First-principles data

Compound, Symmetry, Functional, Remark, Formation enthalpy [eV per atom], experiment
tetragonal TiTaNbAl5, "P4/mmm, No. 123", optB86b-vdW, -, -0.34, -
tetragonal TiTa2NbC4, "I-4m2, No. 119", r2SCAN+SOC, doubtful: it includes the strain energy of another functional's geometry, -0.85, -
hexagonal TaMoN2, "P63/mmc, No. 194", RPBE, -, -0.79, -
tetragonal TiAgCu2, "I-4m2, No. 119", DFT (PBEsol), -, 0.04, -
BaSr3Cl8, Pm-3m, PET-OMAD-S (machine-learned potential), -, -2.56, -
cubic Laves phase TaBe2, -, PET-MAD-S 1.6 (machine-learned potential), -, -0.22, -
cubic W3Nb, "Pm-3m, No. 221", DFT (LDA), -, 0.50, -
TiTaNbC3, I4mm, MACE-MPA-0 (machine-learned potential), -, -0.73, -
tetragonal BaZnSbF, "P4/nmm, No. 129", DFT (LDA), -, -1.88, -
Hf2MoNbN4, I-4m2, DFT (r2SCAN), -, -1.28, -
wurtzite MgSe, -, DFT (PBE), -, -1.26, MgSe (phase not stated): formation enthalpy -272.9 kJ/mol
hexagonal TiTa2N3, "P-6m2, No. 187", MACE-MPA-0 (machine-learned potential), -, -1.22, -
L12 ScAl3, -, SevenNet-0 (machine-learned potential), -, -0.46, "formation enthalpy -174 kJ/mol (L12 ordered cubic, 300 K)"
Sr3Ga3Si2GeH3, R3, DFT (PBEsol), -, -0.49, -
rhombohedral InScAl2N4, "R-3m, No. 166", DFT (r2SCAN), doubtful: it includes the strain energy of another functional's geometry, -1.17, -
hexagonal RuCu, "P-6m2, No. 187", PET-OMAD-S (machine-learned potential), -, 0.32, -
rhombohedral ordered In0.5Ga0.5N, "R3m, No. 160", DFT (PBE), doubtful: it includes the strain energy of another functional's geometry, -0.06, -
hexagonal TiNbN2, "P-6m2, No. 187", PET-OMat-S (machine-learned potential), -, -1.34, -
tetragonal MoGeSi, "P4/nmm, No. 129", DFT (PBE), doubtful: it includes the strain energy of another functional's geometry, -0.30, -
hexagonal HfV2NbN4, "P-6m2, No. 187", DFT (PBEsol), -, -1.31, -
SrCa2NSb, P4/mmm, DFT (PBE), -, -1.03, -
TaNbN2, P-6m2, DFT (PBEsol), -, -1.33, -
trigonal MoNbSi, "P3m1, No. 156", DFT (PBEsol), -, 0.05, -
tetragonal CsO2, "I4/mmm, No. 139", DFT (PBE), doubtful: it includes the strain energy of another functional's geometry, -0.79, "formation enthalpy -289.5 kJ/mol (single crystal, 298 K)"